DFT results

With PBEsol on HSE06 bands with spin–orbit coupling, we obtain for tetragonal ordered Ga<sub>0.5</sub>Al<sub>0.5</sub>P (P-4m2) (under biaxial strain of +1.2% in the (110) plane) (remark: doubtful) a mobility of electrons along the normal to the strained plane at T = 300 K of 138.2 cm2/V·s.

Calculations on CaMg3O4 (Pm-3m) with PET-OMAD-S (machine-learned potential) yield a VRH shear modulus G of 107.3 GPa, an isotropic Young's modulus in the Voigt–Reuss–Hill (VRH) scheme of 257.1 GPa, a highest phonon frequency at q = 0 for the cell used in the calculation of 568.9 1/cm, a Hill-averaged Poisson ratio of 0.199, a longitudinal sound velocity v<sub>l</sub> (polycrystalline) of 9.086 km s⁻¹ and a polycrystalline transverse sound velocity of 5.573 km s⁻¹.

With GGA-PBEsol, we obtain for tetragonal Nb<sub>2</sub>CN (P4/mmm) a basal-plane ρλ of 5.836 10⁻¹⁶ Ω m² and a ρ<sub>0</sub> × λ (∥ c) of 5.614 10⁻¹⁶ Ω m².

Calculations on cubic AlB<sub>3</sub>N<sub>4</sub> (P-43m) with GGA-PBEsol yield a calculated smallest valence-to-conduction band gap at the same k-point of 3.474 eV.

Calculations on tetragonal HfZrBSi (P4/mmm) with r²SCAN yield a heat of formation of -0.4 eV per atom.

Calculations on tetragonal WGeC<sub>2</sub> (P-4m2) with GGA-PBEsol yield a calculated band gap E<sub>g</sub> of 0.0 eV.

Experiment gives unstrained Ti (P63/mmc) a volume of 17.64 Å³/atom (diffraction). With MEAM (force field), we obtain for cubic Ti (titanium) (Fm-3m) (under biaxial strain of -0.8% in the (111) plane) an average volume per atom of 17 Å3/atom.

In experiments on CuPd (Pm-3m), a = 2.988 Å. With GGA-PBEsol, we obtain for CsCl-type CuPd a mass per unit volume of 10.86 g/cm^3, a mean nearest-neighbour (NN) spacing of 2.565 Å, a length of lattice vector a of 2.962 Å and an average distance from the Pd site to its 8 nearest neighbors of 2.565 Å.

Calculations on tetragonal SrAl<sub>4</sub> (I4/mmm) with r²SCAN yield a basal-plane resistivity due to electron-phonon scattering at 300 K of 17.68 micro-ohm cm, a c-axis resistivity due to electron-phonon scattering at 300 K of 63.34 micro-ohm cm, an e-ph coupling constant of 0.363 and an electronic mean free path at T = 300 K of 10.60 nm.

When KTaO3 (Pm-3m) at ambient pressure is measured, the bulk modulus is 230 GPa. With PET-OMAD-S (machine-learned potential), we obtain for KTaO3 (Pm-3m) (at 4 GPa) a K<sub>0</sub> of 210 GPa.

With Tersoff (force field), we obtain for Ge3Si (P3m1) an average volume per atom of 22 Å3/atom.

Experimentally, Sn (β, I41/amd) has a bulk modulus of 58.2 GPa (293 K). Calculations on hexagonal diamond tin with GGA-PBEsol yield a K<sub>0</sub> of 43 GPa.